| Formula | Space group | Case | Theory | Result | experiment |
|---|---|---|---|---|---|
| tantalum molybdenum carbide TaMoC2 | Imm2 | tungsten on the tantalum site (WTa), 12.5% W | r²SCAN | lattice constant a 2.960 Å; lattice constant b 5.705 Å; lattice constant c 5.156 Å; mean distance from the doped site to its 6 nearest neighbours 2.206 Å; change in volume per atom -0.642 % | - |
| intermetallic Li7Sn2 | Cmmm | indium on the tin site (InSn) (next to 14 Li), 1 in 8 | PBEsol | lattice constant a 9.761 Å; lattice constant b 13.73 Å; lattice constant c 4.650 Å; mean distance from the doped site to its 14 nearest neighbours 3.015 Å; change in volume per atom 0.433 % | - |
| SrSi6N8 | Imm2 | C substituting for N (site 1 of 3), 1 in 16 | PBEsol | lattice constant a 7.845 Å; lattice constant b 9.401 Å; lattice constant c 4.829 Å; mean distance from the doped site to its 2 nearest neighbours 1.783 Å; change in volume per atom 0.856 % | - |
| Ta2Nb2AsP3 | Cm | hafnium on the niobium site (HfNb) (site 1 of 2), 25% Hf | r²SCAN | lattice constant a 12.06 Å; lattice constant b 3.376 Å; lattice constant c 6.747 Å; mean distance from the doped site to its 6 nearest neighbours 2.598 Å; change in volume per atom 1.425 % | - |
| 2H-AuAlO2 | - | cadmium on the aluminum site (CdAl), 1 in 8 | PBE | lattice constant a 3.003 Å; mean distance from the doped site to its 6 nearest neighbours 2.182 Å; change in volume per atom 3.647 % | - |
| wurtzite CdTe | - | - | PBEsol | lattice constant a 4.583 Å; lattice constant c 7.516 Å; density 5.831 g/cm³; mean distance to the nearest neighbour 2.809 Å; mean distance from Cd to its 4 nearest neighbours 2.810 Å | a = 4.58, c = 7.5 Å (wurtzite), density = 5.9 g/cm³ (wurtzite, 300 K) |
| magnesium cadmium mercury telluride Mg2Cd2HgTe5 | R3m | - | PBEsol | lattice constant a 4.589 Å; lattice constant c 55.88 Å | - |
| Bi3SbTe6 | Cm | - | PBE+D3(BJ) | lattice constant a 20.28 Å; lattice constant b 4.356 Å; lattice constant c 7.553 Å; density 7.595 g/cm³; mean distance to the nearest neighbour 3.069 Å; β of the conventional cell 97.10 ° | - |
| indium gallium aluminum phosphide In3Ga4AlP8 | Pm | silicon on the gallium site (SiGa) (site 2 of 4), 1 in 8 | PBE | lattice constant a 7.006 Å; lattice constant b 4.001 Å; lattice constant c 13.22 Å; mean distance from the doped site to its 4 nearest neighbours 2.330 Å; change in volume per atom -0.144 % | - |
| calcium magnesium silicide CaMgSi | Pnma | - | PBEsol | lattice constant a 7.386 Å; lattice constant b 4.404 Å; lattice constant c 8.235 Å | a = 7.482, b = 4.432, c = 8.313 Å (on the paper's own axes) |
| ScBSe3 | I-4m2 | Si substituting for B, under -1.5% of biaxial strain in the (001) plane (on the ordered crystal's own axes), 1 in 5 | PBE | lattice constant a 3.570 Å; lattice constant c 16.26 Å; mean distance from the doped site to its 4 nearest neighbours 2.366 Å; change in volume per atom 2.402 % | - |
| S | P3121 | As substituting for S, under +1.5% of biaxial strain in the (0001) plane, 1 in 24 | LDA | lattice constant a 4.392 Å; lattice constant c 4.345 Å; mean distance from the doped site to its 2 nearest neighbours 2.267 Å; change in volume per atom -0.114 % | - |
| CoMoSi4 | Cmmm | - | PBEsol | lattice constant a 4.441 Å; lattice constant b 7.621 Å; lattice constant c 4.498 Å; density 5.829 g/cm³; mean distance to the nearest neighbour 2.517 Å; mean distance from Co to its 10 nearest neighbours 2.563 Å | - |
| titanium niobium aluminum carbide Ti2NbAlC2 | P3m1 | tungsten on the niobium site (WNb) (6-fold site), 1 in 8 | PBE | lattice constant a 3.104 Å; lattice constant c 18.67 Å; mean distance from the doped site to its 6 nearest neighbours 2.218 Å; change in volume per atom -0.466 % | - |
| niobium telluride NbTe2 | - | freestanding sheet | PBE | lattice constant a 3.691 Å; height between the outermost atoms 3.685 Å | - |
| lead tin telluride PbSnTe2 | R-3m | antimony on the lead site (SbPb), 14.3% Sb | PBE | lattice constant a 4.573 Å; lattice constant c 22.65 Å; mean distance from the doped site to its 6 nearest neighbours 3.145 Å; change in volume per atom 0.042 % | - |
| In2SSe2 | - | lead on the indium site (PbIn) (next to 1 S and 3 Se) in a sheet, 25% Pb | PBEsol | lattice constant a 3.914 Å; lattice constant b 6.808 Å; height between the outermost atoms 6.582 Å; mean distance from the doped site to its 4 nearest neighbours 2.808 Å; change in area per atom 0.770 % | - |
| hafnium titanium selenide Hf3TiSe8 | P2/m | arsenic on the selenium site (AsSe) (site 3 of 4), 1 in 16 | PBE+D3(BJ) | lattice constant a 6.340 Å; lattice constant b 3.668 Å; lattice constant c 11.91 Å; mean distance from the doped site to its 3 nearest neighbours 2.651 Å; change in volume per atom -1.132 % | - |
| Al2PAs | P-4m2 | tellurium on the phosphorus site (TeP), 1 in 8 | PBE | lattice constant a 3.999 Å; lattice constant c 5.645 Å; mean distance from the doped site to its 4 nearest neighbours 2.714 Å; change in volume per atom 1.883 % | - |
| W2SSe3 | C2/m | - | PBE+D3(BJ) | lattice constant a 25.88 Å; lattice constant b 3.249 Å; lattice constant c 5.621 Å; β of the conventional cell 102.0 ° | - |
| niobium arsenide NbAs2 | C2/m | - | PBE | lattice constant a 9.431 Å; lattice constant b 3.409 Å; lattice constant c 7.861 Å; density 7.325 g/cm³; mean distance to the nearest neighbour 2.626 Å; β of the conventional cell 119.4 ° | a = 9.354, b = 3.381, c = 7.799 Å (on the paper's own axes), density = 7.41 g/cm³ (monoclinic) |
| WSSe | - | phosphorus on the sulfur site (PS) in a sheet, 1 in 12 | PBEsol | lattice constant a 3.208 Å; lattice constant b 5.549 Å; height between the outermost atoms 3.378 Å; mean distance from the doped site to its 3 nearest neighbours 2.447 Å; change in area per atom 0.007 % | - |
| hexagonal perovskite RbNiCl3 | - | - | PBEsol | lattice constant a 6.882 Å; lattice constant c 5.815 Å | a = 6.955, c = 5.906 Å (diffraction) |
| MgZr | R-3m | - | r²SCAN | lattice constant a 3.068 Å; lattice constant c 16.48 Å; density 4.283 g/cm³; mean distance to the nearest neighbour 3.068 Å; shortest distance between two atoms 3.068 Å | - |
| bismuth fluoride BiF3 | Pm-3m | - | r²SCAN | lattice constant a 4.529 Å; density 4.753 g/cm³; mean distance to the nearest neighbour 2.265 Å; mean distance from F to its 2 nearest neighbours 2.265 Å | BiF3 (cubic, Fm-3m): density = 8.3 g/cm³ (298 K) |
| intermetallic FeMn | Pm-3m | - | r²SCAN | lattice constant a 2.989 Å; density 6.892 g/cm³; mean distance to the nearest neighbour 2.588 Å; shortest distance between two atoms 2.588 Å | - |
| Ge3Si3N8 | R3 | sulfur on the nitrogen site (SN) (next to 2 Ge and 1 Si), 1 in 16 | PBE | lattice constant a 9.593 Å; lattice constant c 5.957 Å; mean distance from the doped site to its 3 nearest neighbours 2.256 Å; change in volume per atom 4.960 % | - |
| Si3GeSn2 | Imm2 | cobalt on the silicon site (CoSi) (next to 4 Sn), 1 in 15 | PBEsol | lattice constant a 4.050 Å; lattice constant b 4.069 Å; lattice constant c 17.87 Å; mean distance from the doped site to its 4 nearest neighbours 2.420 Å; change in volume per atom -1.252 % | - |
| wurtzite MgO | P63mc | under +2.25% of biaxial strain in the (0001) plane | PBE | lattice constant a 3.386 Å; lattice constant c 4.854 Å | - |
| Se | C2 | - | PBE+D3(BJ) | lattice constant a 7.042 Å; lattice constant b 4.070 Å; lattice constant c 5.128 Å; density 5.353 g/cm³; mean distance to the nearest neighbour 2.441 Å; mean distance from Se to its 2 nearest neighbours 2.441 Å | Se (grey, P3121): density = 4810 kg/m³ |
| intermetallic ThNi2 | Fd-3m | - | r²SCAN | lattice constant a 7.275 Å | - |
| tantalum niobium carbide TaNbC2 | C2/m | molybdenum on the niobium site (MoNb), 12.5% Mo | r²SCAN | lattice constant a 10.46 Å; lattice constant b 3.155 Å; lattice constant c 5.486 Å; mean distance from the doped site to its 6 nearest neighbours 2.249 Å; change in volume per atom -0.394 % | - |